DFT results

* Nb2AlMo in Fm-3m: r²SCAN unit cell dimension a 6.450 angstrom, ρ 7.644 g/cc, average distance from each atom to its closest neighbor 2.793 angstrom, mean Al–neighbor distance (8 nearest neighbors) 2.793 angstrom
* orthorhombic AuGa intermetallic in Pnma: r²SCAN unit cell dimension a 6.088 angstrom, lattice constant b 3.665 angstrom, cell length c 6.361 angstrom, ρ 12.48 g/cc, average distance from each atom to its closest neighbor 2.601 angstrom, shortest nearest-neighbor distance 2.601 angstrom; vs measured: a = 6.267, b = 3.421, c = 6.397 Å (diffraction, on the paper's own axes)
* hexagonal CaAu2In intermetallic in P6_3/mmc, Zn_In, 1/8 substitution: r²SCAN unit cell dimension a 4.711 angstrom, cell length c 9.148 angstrom, average distance from the impurity site to the 6 nearest atoms 2.731 angstrom, relative change in mean atomic volume -1.032 %
* monoclinic cadmium zinc telluride (CdZnTe2) in Cm, Hg_Cd (site 3 of 4), x_Hg = 25%: HSE unit cell dimension a 16.70 angstrom, lattice constant b 4.473 angstrom, cell length c 15.54 angstrom, average distance from the impurity site to the 4 nearest atoms 2.826 angstrom, relative change in mean atomic volume -0.023 %